crystal & space group & case & theory & result & measured \\
\hline
Ca$_{3}$C$_{3}$Br$_{2}$ & #63 & - & diffusion Monte Carlo on cohesion (with LDA's fixed nodes, against r2SCAN) & cohesive energy correction ΔE$_{coh}$ from diffusion quantum Monte Carlo -0.07 eV atom⁻¹ & - \\
γ-Fe$_{2}$WO$_{6}$ & - & - & HSE06 hybrid DFT & B (HSE06) 208 GPa; HSE06 shear modulus G 77.3 GPa; modulus of elasticity (HSE06) 206 GPa & - \\
(12-30)-oriented Nd$_{2}$Mn$_{3}$Cu$_{9}$As$_{7}$ surface & #174 & - & r2SCAN meta-GGA & γ$_{surf}$ 1.0 J/m2 & - \\
Li2MnWO6 & R3, no. 146 & - & r2SCAN+U & bulk elastic modulus 157 GPa & - \\
Fe7Sb10O18Br8 & P-1 & - & r2SCAN+U+rVV10 & theoretical band-gap energy 2.2 eV & - \\
ErPtSi & #62 & - & r2SCAN meta-GGA & crystal density 11.92 g/cm³; E$_{hull}$ (compound itself excluded from the hull) 8 meV per atom; DOS at E$_{F}$ 0.39 per eV per atom & - \\
InVO3 & Pnma & - & r2SCAN+U & volume 11 Å3/atom & - \\
(112)-oriented ordered Sr$_{0.5}$Ca$_{0.5}$Pb$_{3}$ surface & #123 & - & r2SCAN meta-GGA & WF 3.5 eV & - \\
Co$_{7}$Si & #225 & - & PBEsol+DMFT at 600 K with a fixed double counting, paramagnetic & PM-state E$_{gap}$ (DMFT) 0.0 eV; DMFT mass enhancement 1.88; γ per formula unit (DMFT) 69.5 mJ/(mol K²); largest equal-time local moment ⟨m_z²⟩^(1/2) from dynamical mean-field theory (DMFT) 1.62 μ_B; largest screened local moment along one axis from paramagnetic DMFT 0.72 μ_B & - \\
Ti6PdIn & Pm-3 & (211) surface & r2SCAN meta-GGA & γ$_{surf}$ 1.9 J/m2 & - \\
CASN & #9 & - & HSE06 hybrid DFT & theoretical minimum vertical gap between the valence and conduction bands 4.76 eV & CaAlSiN3 (orthorhombic, Cmc21): band gap = 4.91 eV \\
rock-salt YBi & Fm-3m & - & r2SCAN+rVV10 & ΔH$_{f}$ -1.1 eV atom⁻¹ & formation enthalpy = -44 kcal/mol (NaCl type) \\
W$_{2}$CoB$_{2}$ & #71 & - & linear response in r2SCAN & electron-phonon mass enhancement parameter λ at the r2SCAN level 0.34 & - \\
hexagonal Mn$_{3}$Ge & #194 & - & r2SCAN meta-GGA & bulk elastic modulus 70 GPa & bulk modulus = 65.9 GPa (hexagonal kagome, antiferromagnetic, single crystal, 300 K, resonant ultrasound spectroscopy) \\
(103)-oriented La$_{2}$RuN$_{3}$ surface & #71 & - & r2SCAN meta-GGA & γ$_{surf}$ 1.4 J/m2 & - \\
ZrCoP & Pnma & - & r2SCAN meta-GGA & crystal density 7.27 g/cm³; E$_{hull}$ (compound itself excluded from the hull) -66 meV per atom; crystal binding energy relative to isolated atoms 5.74 eV atom⁻¹; DOS at E$_{F}$ 0.14 per eV per atom & - \\